Computed values

[WC] diamond (carbon), +0.8% biaxial strain in the (001) plane: calculated direct band gap = 5.380 eV [lab value: unstrained C (Fd-3m): smallest direct gap 7.3 eV (ultraviolet reflectance with Kramers-Kronig analysis)]
[LDA] In2AlSb2As [I-4m2]: formation enthalpy = -0.14 eV atom⁻¹
[LDA] hcp hafnium [P6_3/mmc, #194], at 6 GPa: lowest ω_opt(Γ) (< 0 if imaginary) = 72.75 cm-1
[PBEsol] zinc-blende ZnTe, -0.8% biaxial strain in the (001) plane (remark: without LO-TO splitting): highest optical phonon frequency at Γ = 189 cm-1 [lab value: unstrained ZnTe (F-43m): highest zone-centre phonon 176.8 cm⁻¹ (inelastic neutron scattering at room temperature)]
[PET-OMAD-S (machine-learned potential)] AgAl [I4_1/amd, #141]: bulk modulus B0 = 99 GPa
[WC] BaAgTeF [P4/nmm, #129]: CBM effective mass = 0.25 m_0
[PBEsol] hexagonal close-packed lutetium, +2% uniaxial strain along [0001], other dimensions held: avg. NN distance rNN = 3.375 Å, shortest Lu–X distance (X in the first shell) = 3.375 Å, distance from Lu to its farthest first-shell neighbor = 3.443 Å
[PBEsol] c-boron arsenide, -2.4% biaxial strain in the (001) plane: polycrystalline Poisson's ratio ν (Hill average) = 0.177, longitudinal wave velocity of the polycrystalline aggregate = 7.950 km/s, vt (polycrystal) = 4.981 km/s, Debye temperature derived from elastic moduli = 691.5 K [lab value: unstrained BAs (cubic, F-43m): Poisson's ratio 0.22; unstrained BAs (zincblende, F-43m): Debye temperature 800 K]
[PET-OMat-S (machine-learned potential)] HfVN2 [R3m, #160] (remark: without LO-TO splitting): highest optical phonon frequency at Γ = 526 cm-1
[PBE+D3] gamma-CuBr [F-43m], at 1.5 GPa: volume per atom = 22.2 Å3/atom [lab value: CuBr (F-43m) at ambient pressure: volume 23.03 Å³/atom (diffraction)]
[LDA] body-centered cubic molybdenum, at 7.5 GPa: volume per atom = 14.8 Å3/atom [lab value: Mo (Im-3m) at ambient pressure: volume 15.57 Å³/atom (diffraction)]
[PET-OMat-S (machine-learned potential)] Nb3Al5 [P4/mmm, #123] (remark: without LO-TO splitting): highest optical phonon frequency at Γ = 316 cm-1
[r2SCAN] rock-salt zirconium nitride, at 8 GPa: calculated electronic band gap = 0.00 eV [lab value: ZrN (NaCl type, Fm-3m) at ambient pressure: band gap 0 eV (a metal, no gap)]
[PBEsol] beta-brass (CuZn): volume per atom = 12.3 Å3/atom [lab value: volume 12.77 Å³/atom (diffraction)]
[PBEsol] rock-salt titanium carbide [Fm-3m, #225], +1.12% shear strain between [110] and [001]: avg. NN distance rNN = 2.147 Å, shortest C–X distance (X in the first shell) = 2.147 Å, distance from C to its farthest first-shell neighbor = 2.147 Å
[r2SCAN] anti-rutile dititanium nitride, +3.6% biaxial strain in the (001) plane: phonon contribution to the basal-plane electrical resistivity at 300 K = 59.56 uOhm cm, c-axis resistivity due to electron-phonon scattering at 300 K = 18.16 uOhm cm, EPC constant λ = 0.435, electronic mean free path at T = 300 K = 4.363 nm
[PET-OMAD-S (machine-learned potential)] half-Heusler hafnium nickel tin: isotropic shear modulus μ (Hill approximation) = 70.09 GPa, Hill-averaged Young's modulus = 176.7 GPa, C11 = 234.9 GPa, C12 = 66.86 GPa, C44 = 62.09 GPa, polycrystalline Poisson's ratio ν (Hill average) = 0.260 [lab value: shear modulus 65.9 GPa (half-Heusler, isotropic polycrystal, printed as c44, RUS), Young's modulus 161.1 GPa (half-Heusler, polycrystal, RUS), Poisson's ratio 0.223 (half-Heusler, polycrystal, hot-pressed)]
[LDA] B20 TcSi: volume per atom = 13.0 Å3/atom
[PBEsol] hcp zinc [P6_3/mmc, #194], at 8 GPa: calculated electronic band gap = 0.00 eV [lab value: Zn (P63/mmc) at ambient pressure: band gap 0 eV (a metal, no gap)]
[r2SCAN] zinc-blende silicon carbide, +1% biaxial strain in the (001) plane: calculated electronic band gap = 1.55 eV [lab value: unstrained SiC (3C, F-43m): band gap 2.2 eV (bulk)]
[PBEsol] TaTiSi [P3m1, #156]: formation enthalpy = -0.12 eV atom⁻¹
[PBEsol] lead titanate (PbTiO3) [P4mm, #99], at 4 GPa (remark: doubtful): CBM effective mass = 0.70 m_0
[PET-OMat-S (machine-learned potential)] AgCuSn2 [P-3m1, #164]: isotropic shear modulus μ (Hill approximation) = 17.42 GPa, Hill-averaged Young's modulus = 47.58 GPa, C11 = 79.66 GPa, C12 = 54.83 GPa, C13 = 43.70 GPa, C33 = 87.95 GPa
[GFN1-xTB (tight binding)] hexagonal diamond Si [P63/mmc]: volume per atom = 22.0 Å3/atom [lab value: Si (Fd-3m): volume 20.02 Å³/atom (diffraction)]